formula, symmetry, system, functional, remark, result, expt.
Zn2HfSnO6, R3, "neutral Zn vacancy (site 2 of 2), 40-atom cell", DFT (r2SCAN), -, net μ_spin per cell 2 Bohr magnetons; largest local spin magnetic moment μ_spin 0.240 Bohr magnetons, -
BaSnO3, I4/mcm, -, DFT (PBE), -, average electron effective mass 0.13 m_e, "BaSnO3 (cubic perovskite, Pm-3m): electron mass = 0.19 m_e (doped, film, 300 K, FTIR free carrier absorption with Hall carrier concentration)"
BaSb2O6, "P-31m, #162", "Sr_Ba, 1-in-6 replacement", DFT (PBE), -, substitution energy E_sub 0.15 eV, -
Mg2Cd3SeTe4 (010), "Cm, #8", 4.6 Å thick film, DFT (PBE), -, ionisation energy 5.69 eV, -
LaY2Se3, "Immm, #71", -, DFT (PBEsol), -, cell volume per atom 24.4 Å^3/atom, -
AgLiTcCl6, "R3, #146", -, DFT (r2SCAN), doubtful, density of states within about 0.4 eV of the Fermi energy 0.811 states/eV per atom, -
AlGaMgO4, R3m, "(11-20) surface, 6.3 Å film", MS2, -, electron affinity χ 3.42 eV, -
ZrTiGe2Si2, "F222, #22", -, PET-MAD-S 1.6 (machine-learned potential), -, lowest zone-centre optic mode frequency (negative when imaginary) 97.80 cm-1, -
LaCuSbO (101), "P4/nmm, #129", 7.6 Å thick film, revPBE, -, γ_surf 0.66 J/m2, -
Sn7Ge3Si2, "P3m1, #156", "Ga_Sn (site 5 of 7), Ga doping level: 14.3%", DFT-LDA, -, calculated E_gap (HOMO-LUMO) 0.000 eV, -
YNbC2, "R-3m, #166", "neutral Nb_Y, supercell of 28 atoms", DFT (PBEsol), -, density of states within about 0.4 eV of the Fermi energy 0.242 states/eV per atom, -
InGaNAs (11-20), "P3m1, #156", 3.7 Å thick film, DFT (PBE), -, ionisation energy 5.13 eV, -